Crystal	Symmetry	System	Method	Remark	Result	experiment
Sr$_{4}$PbO$_{5}$	I4	antimony at the lead position, on 1 of 4 sublattice sites	HSE06	doubtful: a missing or small moment may come from starting with too little spin, or none	calculated widest gap near the Fermi level 2.552 eV; calculated gap between filled and empty levels 0.000 eV	-
CuMoO4-III	P-1	H substituting for O (next to 1 Cu and 2 Mo), 12.5% H	r²SCAN0	not the ground state; doubtful	calculated widest gap near the Fermi level 2.503 eV; calculated gap between filled and empty levels 2.503 eV	-
Zr$_{2}$BrCl$_{5}$	Amm2	-	HSE06+D3(BJ)	-	calculated widest gap near the Fermi level 2.097 eV; calculated gap between filled and empty levels 1.109 eV	-
SrIn$_{2}$SnO$_{6}$	R3	-	B1WC	-	calculated widest gap near the Fermi level 2.770 eV; calculated gap between filled and empty levels 2.770 eV	-
Cd5ZnS5Te	P3m1	Hg substituting for Cd (site 3 of 5), 1 in 20	SCAN0	-	calculated widest gap near the Fermi level 1.379 eV; calculated gap between filled and empty levels 1.379 eV	-
RaCoO$_{6}$At	P312	neutral interstitial copper atom, supercell of 27 atoms	HSE06	-	calculated widest gap near the Fermi level 1.436 eV; calculated gap between filled and empty levels 0.080 eV; net spin moment of the cell 1 μB; largest spin moment on one atom 0.075 μB	-
CsBiSe$_{2}$	R-3m	lead at the bismuth position, on 1 of 7 sublattice sites	TASK	-	calculated widest gap near the Fermi level 1.583 eV; calculated gap between filled and empty levels 0.219 eV	-
KSn$_{2}$I$_{5}$	Fmmm	indium at the tin position, on 1 of 8 sublattice sites	LMBJ	doubtful: the cells may differ in a second way, such as a distortion that only some of them made, so their differences needn't come from the stated change	calculated widest gap near the Fermi level 1.386 eV; calculated gap between filled and empty levels 0.000 eV	-
A-type Y$_{2}$O$_{3}$	-	phosphorus at the oxygen position (6-fold site), on 1 of 27 sublattice sites	DD-PBE0	-	calculated widest gap near the Fermi level 2.666 eV; calculated gap between filled and empty levels 1.940 eV; net spin moment of the cell 1 μB; largest spin moment on one atom 0.576 μB	undoped Y2O3 (Ia-3): band gap = 5.6 eV (approximate value)
Ba$_{2}$CaS$_{3}$	P-3m1	arsenic at the sulfur position (next to 3 Ba and 3 Ca), on 1 of 12 sublattice sites	HSE06	doubtful	calculated widest gap near the Fermi level 1.080 eV	-
InGa4AlAs6	Pm	-	r2SCAN	-	calculated widest gap near the Fermi level 0.809 eV; calculated gap between filled and empty levels 0.809 eV	-
Tl2PdCl3Br	Amm2	Zn substituting for Tl, 1 in 8	HSE06	doubtful	calculated widest gap near the Fermi level 1.595 eV	-
Ga3AlP2As2	Amm2	Mg substituting for Al, 1 in 4	HSE06	-	calculated widest gap near the Fermi level 1.760 eV; calculated gap between filled and empty levels 0.000 eV	-
Na$_{2}$AgCl$_{3}$	C2/m	zinc at the silver position, on 1 of 5 sublattice sites	GW (G0W0 from HSE06)	-	calculated widest gap near the Fermi level 2.185 eV; calculated gap between filled and empty levels 2.165 eV	-
V$_{2}$Te$_{9}$	C2/c	-	SCAN0	doubtful: a missing or small moment may come from starting with too little spin, or none	calculated widest gap near the Fermi level 1.589 eV; calculated gap between filled and empty levels 1.589 eV	-
Ga3AlP4	I-42m	-	r2SCAN	-	calculated widest gap near the Fermi level 1.887 eV; calculated gap between filled and empty levels 1.887 eV	-
Ga$_{4}$PAs$_{3}$	P-4m2	germanium at the phosphorus position, on 1 of 4 sublattice sites	PBEsol	-	calculated widest gap near the Fermi level 0.574 eV; calculated gap between filled and empty levels 0.000 eV	Ga4PAs3 (alloy, F-43m): band gap = 1.72 eV (film, photoluminescence)
tetragonal PbTiO3	P4mm	Ce substituting for Ti, 1 in 8	DD-RSH-CAM	-	calculated widest gap near the Fermi level 3.866 eV; calculated gap between filled and empty levels 3.866 eV	-
Ca$_{4}$BiTe$_{2}$Br	I4/mmm	selenium at the tellurium position, on 1 of 10 sublattice sites	LDA	-	calculated widest gap near the Fermi level 0.881 eV; calculated gap between filled and empty levels 0.881 eV	-
NaLi$_{4}$NBr$_{2}$	R-3m	-	HISS	-	calculated widest gap near the Fermi level 2.987 eV; calculated gap between filled and empty levels 2.987 eV	-
Lu$_{4}$Hf$_{3}$O$_{12}$	P-1	phosphorus at the oxygen position (site 6 of 6), on 1 of 24 sublattice sites	r²SCAN0	doubtful	calculated widest gap near the Fermi level 2.957 eV	-
Ti$_{2}$Ni$_{2}$GeSi	R3m	gold at the nickel position (next to 1 Ge, 3 Si and 4 Ti), on 1 of 8 sublattice sites	PBEsol	-	calculated widest gap near the Fermi level 0.541 eV; calculated gap between filled and empty levels 0.000 eV	-
HCrO$_{2}$	Cc	neutral hydrogen-site vacancy, supercell of 32 atoms	PBEsol	doubtful: it relaxed to a cell whose proportions differ from the given one's by over 8%	calculated widest gap near the Fermi level 1.158 eV; calculated gap between filled and empty levels 0.000 eV	HCrO2 (phase not stated): optical gap = 3.0 eV (n-type inner layer of passive film on Cr, pH 8.5 buffer, photocurrent spectroscopy)
Cu2CdSiS2Te2	C2	Cl substituting for Te, 1 in 8	HSE06	-	calculated widest gap near the Fermi level 1.446 eV; calculated gap between filled and empty levels 0.000 eV	-